Calculated properties

formula	symmetry	case	theory	remark	result	observed
AgAu4	R-3m	-	DFT (PBE)	-	unit-cell edge length a 2.917 Å; c 36.40 Å; calculated density 16.64 g/cm3; mean nearest-neighbour distance 2.917 Å	-
NbSn2	Fddd	-0.5% uniaxial strain along [010]	PET-MAD-S 1.6 (machine-learned potential)	-	average volume per atom 22 A^3/atom	unstrained NbSn2 (Fddd): volume 22.19 Å³/atom (diffraction)
Al2GaInSb4	Cm	-	DFT (LDA)	-	electron band mass 0.05 m_0	-
Sn3PbSe2Te2	I4/mmm	+3% biaxial strain in the (001) plane	DFT (LDA)	doubtful: the k-mesh, or the interpolation on it, may be too coarse	c 12.17 Å; mean nearest-neighbour distance 3.034 Å; minimum distance from Se to its nearest neighbors 3.042 Å	-
SnSi3C4	P-43m	-1% uniaxial strain along [111]	GW (G0W0@PBE)	-	calculated energy gap 2.4 eV	-
O4SiTi	F-43m	-	AM05	-	electron band mass 3.71 m_0	-
Ba2InSbSe5	Cmc21	-1.5% biaxial strain in the (001) plane	CHGNet 0.3.0 (machine-learned potential)	-	strain energy per atom 0.871 meV per atom; average of the two in-plane principal stresses (tension taken as positive) -0.319 GPa	-
HfO8Ti2Zr	Pmm2	-	PW91	-	calculated energy gap 1.5 eV	-
Ga2AlAs3	P3m1	-	DFT (PBEsol)	-	electron band mass 0.05 m_0	-
ordered SnS1.25Se0.75	Cm	-2.4% (001) biaxial strain, out-of-plane dimension fixed	DFT (PBEsol)	doubtful: the gap is so narrow that the bands may be inverted	electron band mass 0.28 m_0	-
AgAlGe2O6	R-3	-	SevenNet-0 (machine-learned potential)	-	average volume per atom 13 A^3/atom	-
ordered In0.5Al0.5P	P-4m2	-3% axial strain in the [001] direction	DFT (PBE)	-	electron band mass 0.23 m_0	-
cubic CaNbO3	-	-	DFT (r2SCAN)	-	Poisson's ratio (Hill) 0.340; v_L (polycrystal) 7.802 km s⁻¹; polycrystalline shear wave velocity 3.846 km s⁻¹; Θ_D (elastic) 550.1 K	-
Co4Fe2MnNi5	Pmmm	at 12 gigapascals	DFT (PBEsol)	-	magnetization M 1.2 μB/atom	-
ordered Sn0.5Ge0.5Te	P4mm	-	r2SCAN+rVV10	-	calculated density 6.072 g/cm3; mean nearest-neighbour distance 2.936 Å; unit-cell edge length a 5.317 Å; c 4.319 Å; average distance from the Te site to its 4 nearest neighbors 2.976 Å	-
Ruddlesden-Popper Sr2SnO4	I4/mmm	+2.4% biaxial strain in the (100) plane	rigid-ion Morse (force field)	-	lowest optical-branch frequency at the BZ center (negative for an imaginary mode) 81.71 cm^-1	-
PtS4Sn	P3m1	(0001)-plane biaxial strain: +1.6%	DFT (LDA)	-	strain energy per atom 5.768 meV per atom; average of the two in-plane principal stresses (tension taken as positive) 2.941 GPa	-
HfMgO6SrTi	Pmm2	-	DFT (PBEsol)	-	unit-cell edge length a 5.560 Å; lattice parameter b 5.612 Å; c 4.160 Å; calculated density 5.555 g/cm3; mean nearest-neighbour distance 1.994 Å	-
AuPdTi2	Pmm2	+1.5% axial strain in the [001] direction	LAK	-	average volume per atom 17 A^3/atom	-
GeSi5	P3m1	-	DFT (PBEsol)	-	calculated energy gap 0.4 eV	-
YSc6InN8	C2/m	-	DFT (r2SCAN)	doubtful: it includes the strain energy of another functional's geometry	formation enthalpy -1.9 eV per atom	-
ordered Ge0.25Si0.75O2	C2/m	-	DFT (PBEsol)	-	formation enthalpy -2.5 eV per atom	-
Al2O6TiY	R3	-	LAK	-	magnetization M 0.1 μB/atom	-
Ge3IrLa	I4mm	(001)-plane biaxial strain: +1%	MACE-MPA-0 (machine-learned potential)	-	average volume per atom 21 A^3/atom	-
BiMgMn2Sb	P3m1	-	DFT (LDA)	-	density of electronic states g(E) within roughly 0.2 eV on either side of the Fermi level 1.115 states/eV per atom; spin polarization near the Fermi level 6.72 %; largest local magnetic moment (spin contribution) 0.530 μ_B	-
H2Na2OTe	Pm	-	DFT (PBEsol)	-	electron band mass 0.43 m_0	-
LaLuO3	P3m1	+0.75% biaxial strain in the (0001) plane	MACE-MPA-0 (machine-learned potential)	-	strain energy per atom 1.220 meV per atom; average of the two in-plane principal stresses (tension taken as positive) 1.755 GPa	-
tetragonal HfO2	-	-	DFT (r2SCAN)	-	K_0 203 GPa	HfO2 (PbCl2 type, Pnma): bulk modulus 340 GPa
BeO4Se	I-4	-	LAK	without LO-TO splitting	highest optical phonon frequency at Γ 893 cm^-1	-
zinc-blende NSc	F-43m	-	DFT (PBEsol)	-	average volume per atom 14 A^3/atom	NSc (Fm-3m): volume 11.46 Å³/atom (diffraction)
Al5As2P2Sb	R3m	-	PET-OMAD-S (machine-learned potential)	-	average volume per atom 23 A^3/atom	-
bcc Fe	Im-3m	-	DFT (PBEsol)	-	density of electronic states g(E) within roughly 0.2 eV on either side of the Fermi level 0.964 states/eV per atom; mean Fermi velocity ⟨v_F⟩ 3.996 10⁵ m/s; spin polarization near the Fermi level 47.23 %; largest local magnetic moment (spin contribution) 2.205 μ_B	ordered moment 2.18 μB (for Fe, spin moment, 3d plus 4s, neutron diffraction)